DFT results

crystal	space group	case	theory	remark	result	measured
In2NiSn	P3m1, trigonal	under an applied pressure of 8 GPa	r²SCAN	-	theoretical bandgap 0.0 eV	-
3R-WS2	R3m	-2.25% biaxial strain in the (0001) plane	GW (G0W0@PBE)	-	theoretical bandgap 1.4 eV	unstrained WS2 (3R, R3m): optical gap = 2.07 eV
Cu4SnSiO8	P2/m	-	MACE-MPA-0 (machine-learned potential)	-	lowest zone-center optical phonon frequency (negative if imaginary) 46.54 cm⁻¹	-
Rh2O3	R-3c, rhombohedral	+3% (0001) biaxial strain, out-of-plane dimension fixed	r2SCAN+D3(BJ)	-	direction-averaged hole mass m_h (harmonic mean) 2.265 mₑ; total energy per atom referenced to zero strain 32.40 meV atom⁻¹; average in-plane stress (σ_xx + σ_yy)/2 (tensile > 0) 15.38 GPa	-
InAlAsSb	Pmm2, orthorhombic	-	SCAN	doubtful: it includes the strain energy of another functional's geometry	heat of formation -0.3 eV per atom	-
AgBiO2	P4mm, tetragonal	-	MACE-MPA-0 (machine-learned potential)	doubtful: it relaxed to a cell whose proportions differ from the given one's by over 8%	c11 50.72 GPa; c12 51.11 GPa; c13 17.24 GPa; c33 18.68 GPa; c44 -6.02 GPa	-
CoZnO2	P3m1, trigonal	P3m1-type order, 17% pairs of dissimilar atoms	SCAN	doubtful: it includes the strain energy of another functional's geometry	configurational energy relative to the ordered P3m1 structure containing 33% unlike pairs -0.381 meV atom⁻¹	-
NbN	P63mc, hexagonal	-	MACE-MPA-0 (machine-learned potential)	-	mean atomic volume 13 Å^3/atom	NbN (Fm-3m): volume = 10.50 Å³/atom (diffraction)
InGa2BN4	P3m1, trigonal	-	PET-MAD-S 1.6 (machine-learned potential)	-	heat of formation -0.3 eV per atom	-
zeta′-Ag2Ga	-	-	SevenNet-l3i5 (machine-learned potential)	-	mean atomic volume 17 Å^3/atom	-
FeCo2Ni	Cmmm	-	LDA	-	D(E) averaged from about 0.2 eV below to about 0.2 eV above E_F 0.929 states/eV per atom; average v_F 2.985 10⁵ m/s; spin polarization P close to the Fermi level -68.82 %; largest local spin magnetic moment μ_spin 2.701 μB	-
CaCu5-type NdPt5	-	uniaxial strain ∥ [0001]: -1%	PBE	-	net spin moment 0.5 Bohr magnetons per atom	-
Ga2AlP3	I-4m2, tetragonal	biaxial ε_∥ = +1.5%, (001) plane	MACE-MPA-0 (machine-learned potential)	without LO-TO splitting	top zone-centre optical mode 417 cm⁻¹	-
Cs2In2Br3F3	R3m	+2.4% biaxial strain in the (0001) plane	PBE	-	electron effective mass 0.67 mₑ	-
HfSiO4	Imm2	on the lattice of GeSiO4	r²SCAN	-	electron effective mass 0.66 mₑ	-
MoSeTe	-	free-standing 2D crystal, both in-plane lattice constants changed by +3.6%	HSE06@PBE	-	theoretical smallest valence-to-conduction band gap at the same k-point 1.347 eV	-